Simulation summary

* Pt2GeSi [Pmn21, #31]: PET-OMAD-S (machine-learned potential) bulk modulus 175 GPa
* ZnMgGe2O6 [R3, #146]: PBEsol bulk modulus 179 GPa
* lithium selenate [P21/c, #14]: SevenNet-0 (machine-learned potential) bulk modulus 34 GPa
* cubic SrTiO3 [Pm-3m]: rigid-ion Morse (force field) bulk modulus 169 GPa [observed: bulk modulus 172 GPa]
* Al4Cd2Se3S5 [Cm, #8]: PET-MAD-S 1.6 (machine-learned potential) bulk modulus 82 GPa
* VHfO4 [Pmc21, #26]: PET-OMat-S (machine-learned potential) bulk modulus 77 GPa
* GaScO3 [R32, #155]: MACE-MPA-0+D3(BJ) (machine-learned potential) bulk modulus 185 GPa
* VTiHfN3 [P3m1, #156]: PET-OMat-S (machine-learned potential) bulk modulus 238 GPa
* CdMg3Zn2O6 [P1]: MACE-MPA-0 (machine-learned potential) bulk modulus 108 GPa
* SnMg2SiN4 [I-4, #82]: SevenNet-0 (machine-learned potential) bulk modulus 139 GPa
* In2Pd4Ca3Sr [P1, #1]: SevenNet-0 (machine-learned potential) bulk modulus 54 GPa
* ZrHfSiGeO8 [Pm, #6]: MACE-MPA-0 (machine-learned potential) bulk modulus 121 GPa
* TaAlPbBaO6 [F-43m, #216]: MACE-MPA-0 (machine-learned potential) bulk modulus 163 GPa
* Sc4YN5 [C2/m, #12]: PET-OMAD-S (machine-learned potential) bulk modulus 191 GPa
* MgTiSnO5 [Cmc21]: rigid-ion Morse (force field) bulk modulus 157 GPa
* CaMg4O5 [R-3m]: PBEsol bulk modulus 148 GPa
* Pb5S3Te2 [R-3m, #166]: PET-MAD-S 1.6 (machine-learned potential) bulk modulus 48 GPa
* rock-salt zirconium mononitride: r2SCAN bulk modulus 264 GPa [observed: bulk modulus 216 GPa (single crystal, from measured single-crystal elastic constants)]
* Ni3IrGeSi3 [Pm, #6]: SevenNet-0 (machine-learned potential) (remark: doubtful: it relaxed to a cell whose proportions differ from the given one's by over 8%) bulk modulus 169 GPa
* ScAlP2 [P3m1]: PET-OMat-S+D3(BJ) (machine-learned potential) bulk modulus 73 GPa
* SnGeSi2O8 [P-1, #2]: PBEsol bulk modulus 245 GPa
* GeSc2SeS3 [Imm2]: PET-OMAD-S (machine-learned potential) bulk modulus 65 GPa
* Li2NaN3C3O3 [Cm, #8]: PBE bulk modulus 19 GPa
* Sn3Si7C2 [Cm, #8]: PET-OMat-S (machine-learned potential) bulk modulus 70 GPa